1. Li2BaCd2Ge2 (R-3m): r2SCAN-L (remark: doubtful: it includes the strain energy of another functional's geometry) E_f -0.45 eV atom⁻¹
2. HfZr2N3 (P-6m2): HSEsol electronic density of states near the Fermi level (within about 0.4 eV) 0.191 states/eV per atom
3. Mo5Sb4 (I4/m), tin incorporated on the antimony sublattice (SnSb), 1 in 12: GGA-PBEsol ΔE_sub 0.07 eV
4. Zr3S3Se2Te (Cm): rev-vdW-DF2 electronic density of states near the Fermi level (within about 0.2 eV) 0.155 states/eV per atom
5. half-Heusler ErNiSb, silicon incorporated on the antimony sublattice (SiSb), 1 in 8: HSE (remark: doubtful: it includes the strain energy of another functional's geometry) ΔE_sub 1.45 eV
6. MgZn6S3Te4 (Cm): r²SCAN length of lattice vector a 17.92 Å, b-axis length 4.146 Å, unit-cell edge length c 10.12 Å
7. Au (R-3m): EAM (force field) average volume per atom 17.0 Å³ per atom; vs experimental value: Au (Fm-3m): volume 16.88 Å³/atom (293 K, diffraction)
8. CrMo3C2N2 (P3m1): SevenNet-l3i5 (machine-learned potential) average volume per atom 10.0 Å³ per atom